Computed values

Calculations on Fe2CoNi (P4/mmm) with PBEsol yield a heat of formation of 0.04 eV per atom.
Calculations on Ta₂Nb₂VN₅ (C2/m) with PET-OMAD-S (machine-learned potential) yield a heat of formation of -1.15 eV per atom.
Calculations on CrPbO4 (Cmmm) (-1% biaxial strain in the (001) plane) with PBEsol yield a density of states within about 0.2 eV of the Fermi energy of 0.449 states/eV per atom, a spin polarisation near the Fermi level of 97.48 %, a maximum site-projected spin moment of 1.984 μB, a strain energy of 2.269 meV per atom and a mean in-plane normal stress in the tension-positive convention of -2.566 GPa.
Calculations on orthorhombic SrH₂ with HSE06@PBE yield a calculated lowest direct bandgap of 4.965 eV.
With PBE, we obtain for cubic Hf₃N₄ (I-43d) ((111) biaxial strain, ε = +1%) a unit-cell edge length a of 6.739 Å, a calculated density of 12.84 g cm⁻³, an average nearest-neighbor distance of 2.196 Å, a minimum first-shell distance around N of 2.193 Å, a longest N–neighbour distance in the first coordination sphere of 2.646 Å and an εzz (z normal to the (111) plane) of -0.760 %. In experiments on unstrained Hf3N4 (I-43d), a = 6.701 Å (powder X-ray diffraction). In experiments on unstrained Hf3N4 (cubic (c-Hf3N4), I-43d), the density is 13.06 g/cm³.
With r2SCAN, we obtain for fluorite-type PtSn2 (Fm-3m) (-2.4% biaxial strain in the (001) plane, other dimensions held) a density of states within about 0.2 eV of the Fermi energy of 0.281 states/eV per atom and a Fermi velocity averaged over the Fermi surface of 9.637 10⁵ m/s.
Calculations on rock-salt MgS (Fm-3m) (+2.25% biaxial strain in the (111) plane, other dimensions held) with PBEsol yield a hole conductivity effective mass (directional harmonic mean) of 0.476 m0, a strain energy of 10.07 meV per atom and a mean in-plane normal stress in the tension-positive convention of 3.955 GPa.
With r2SCAN, we obtain for AgBiI4 (Imma) (+3% shear strain between [100] and [001]) (remark: doubtful) an electron effective mass m* of 0.40 m0.
Calculations on CdSnO₃ (C2/m) with LDA yield a calculated Eg of 0.38 eV. In experiments on CdSnO3 (perovskite), the band gap is 3.0 eV.
Calculations on InB₂As₃ (P-6m2) with PBE+D3(BJ) yield a unit-cell edge length a of 3.411 Å, a lattice parameter c of 21.79 Å, a calculated density of 5.464 g cm⁻³, an average nearest-neighbor distance of 2.172 Å, a minimum first-shell distance around As of 1.969 Å and a longest As–neighbour distance in the first coordination sphere of 2.719 Å.
Calculations on Hf₂TiVN₄ (Cmmm) with PBEsol yield a longest Hf–neighbour distance in the first coordination sphere of 2.178 Å.
With LDA, we obtain for Pb₄NF₄Cl (Cm) (remark: doubtful: it includes the strain energy of another functional's geometry) a heat of formation of -1.46 eV per atom.